DFT results

[DFT (r2SCAN)] BiCa4PO (space group No. 107): band gap pressure coefficient = -21.8 meV/GPa, calculated volume deformation potential of the band gap aV = 1.15 eV, calculated direct band gap deformation potential ∂Eg,dir/∂ln V = 0.84 eV, K = 52.6 GPa
[DFT (r2SCAN)] Mg7Y3 (space group No. 12): compression modulus = 42 GPa
[DFT (r2SCAN)] ordered NiGe0.25Si0.75 (space group No. 6): 11 component of the elastic stiffness tensor in Voigt notation = 279 GPa, 12 component of the elastic stiffness tensor in Voigt notation = 167 GPa, 13 component of the elastic stiffness tensor in Voigt notation = 102 GPa, 22 component of the elastic stiffness tensor in Voigt notation = 225 GPa, 23 component of the elastic stiffness tensor in Voigt notation = 141 GPa, 33 component of the elastic stiffness tensor in Voigt notation = 235 GPa
[r²SCAN+U] FeHfF6 (space group P-1): total magnetic moment per atom = 0.0 μB per atom
[DFT (r2SCAN)] ordered Sr1.5Ca0.5Zn (space group No. 99): compression modulus = 21 GPa
[r²SCAN+U+rVV10 shifted to the HSE06 gap] nickel dioxide (NiO2) (space group No. 166): n⊥c (λ = 589 nm) = 3.54, refractive index for 589 nm light polarised parallel to the c-axis = 2.73
[r²SCAN+rVV10] indium bismuthide (InBi) (space group No. 225): interband imaginary permittivity ε″ at 0.5 eV = 31, interband imaginary permittivity ε″ at 0.75 eV = 7.0, interband imaginary permittivity ε″ at 1 eV = 3.5, interband imaginary permittivity ε″ at 1.25 eV = 44, interband imaginary permittivity ε″ at 1.5 eV = 63, interband imaginary permittivity ε″ at 2 eV = 21
[DFT (r2SCAN)] cryolite-type potassium hexafluoroyttrate (space group No. 14): formation energy per atom = -3.6 eV atom⁻¹
[hybrid DFT (HSE06)] Au2InBi (space group Pm): calculated Eg^SOC = 0.00 eV
[DFT (r2SCAN)] PtNiMo3N (space group No. 198): cell volume per atom = 13 Å^3/atom
[DFT (r2SCAN)] ThTl3F7 (space group No. 8): cell volume per atom = 21 Å^3/atom; vs experiment: ThTl3F7 (P21/m): volume = 17.95 Å³/atom (293 K, diffraction)
[hybrid DFT (HSE06)] Fr2K5O2Br3 (space group I4/mmm): calculated Eg^dir = 2.16 eV, calculated Eg^SOC = 2.14 eV, calculated lowest direct bandgap including spin-orbit interaction = 2.14 eV
[r²SCAN+U] V2NaO5 (space group No. 59): me* along b = 12 m_0
[DFT (r2SCAN)] IrNi9Fe2 (space group No. 123): compression modulus = 221 GPa
[r²SCAN shifted to the HSE06 gap] Y3O4Br (space group No. 63): refractive index n (λ → ∞) = 1.91, ε∞ = 3.65, real refractive index (589 nm) = 1.94, long-wavelength refractive-index anisotropy = 0.011, birefringence at 589 nm = 0.013, Abbe number = 42
[r²SCAN+rVV10] Cs3PdCl5 (space group P4/mbm): cell volume per atom = 34 Å^3/atom
[DFT (r2SCAN)] Zn3Ir2Ni (space group No. 65): nearest-neighbour Ni–Zn distance = 2.51 Å, nearest-neighbour Ir–Zn distance = 2.54 Å
[r²SCAN+U] MnNa2GeO4 (space group No. 7): B/G = 2.81, longitudinal wave speed cL = 5.51 km/s, S-wave velocity VS = 2.71 km/s, mean sound velocity vm = 3.04 km/s, characteristic Debye temperature Θ = 377 K, minimum lattice thermal conductivity κ_min = 1.1 W m-1 K-1
[hybrid DFT (HSE06)] TaLi2N2F (space group No. 59): calculated bandgap energy = 2.8 eV
[hybrid DFT (HSE06)] Y6SiTe3S2 (space group No. 12): calculated Eg^SOC = 0.00 eV
[DFT (r2SCAN)] Sc2Ti3Sn4 (space group P21/c): scandium 3d density of states at the Fermi energy per eV per scandium atom = 0.56, titanium 3d density of states at the Fermi energy per eV per titanium atom = 0.92, tin 5s density of states at the Fermi energy per eV per tin atom = 0.007, tin 5p density of states at the Fermi energy per eV per tin atom = 0.11
[DFT (r2SCAN)] SnNiMg14 (space group No. 38): interband imaginary permittivity ε″ at 3 eV = 5.0, interband imaginary permittivity ε″ at 5 eV = 1.1
[DFT (r2SCAN)] RhW5Ta6 (space group No. 71): formation energy per atom = -0.2 eV atom⁻¹
[r²SCAN+U] PuCdCsCl6 (space group No. 74): Bader volume averaged over Cs sites = 43.7 Å³, Bader volume averaged over Cd sites = 15.9 Å³, Bader volume averaged over Pu sites = 20.8 Å³, Bader volume averaged over Cl sites = 34.4 Å³
[r²SCAN shifted to the HSE06 gap] Nb2K4O7 (space group No. 12): refractive index at 589 nm at 39° to the c axis = 1.67, refractive index n along [010] at λ = 589 nm = 1.75, real part of the refractive index at 589 nm with the electric field 30° off the a axis = 1.76
[r²SCAN+rVV10] C10H14O3S2 (space group No. 4): Bader volume averaged over C sites = 9.0 Å³, Bader volume averaged over H sites = 5.8 Å³, Bader volume averaged over O sites = 17.1 Å³, Bader volume averaged over S sites = 21.2 Å³
[r²SCAN shifted to the HSE06 gap] Al2SiSe (space group No. 122): calculated blueshift of the absorption onset from the bandgap = 0.67 eV, direct absorption onset at α = 10 μm⁻¹ = 2.81 eV, α_dir(589 nm) = 0.050 per μm, ideal solar cell efficiency for a 0.5 μm thick absorber with direct absorption only = 10.0 %
[r²SCAN+rVV10] Ba6Sn2NS (space group Fm-3m): DOS at the Fermi level = 0.79 per eV per atom
[DFT (r2SCAN)] Sr2Cu3ZnSb4 (space group P-4m2), 121Sb Mössbauer spectrum: average isomer shift relative to InSb = 0.31 mm/s
[r²SCAN+rVV10] CdKCsBr4 (space group No. 11): energy above the ground-state hull = 39 meV atom⁻¹, atomisation energy per atom = 2.88 eV atom⁻¹, calculated density = 3.86 g/cc
[r²SCAN+U] BaFe2Nb2P6O24 (space group No. 146): conduction-band effective mass = 37.00 m_0
[r²SCAN+rVV10] Ba3Cd2As4 (space group C2/m): absorption cross section per particle volume (C_abs/V) for a small sphere immersed in water, 400 to 700 nm = 7.3 μm²/μm³, absorption cross section per particle volume (C_abs/V) for a small sphere immersed in water, 700 to 1350 nm = 0.97 μm²/μm³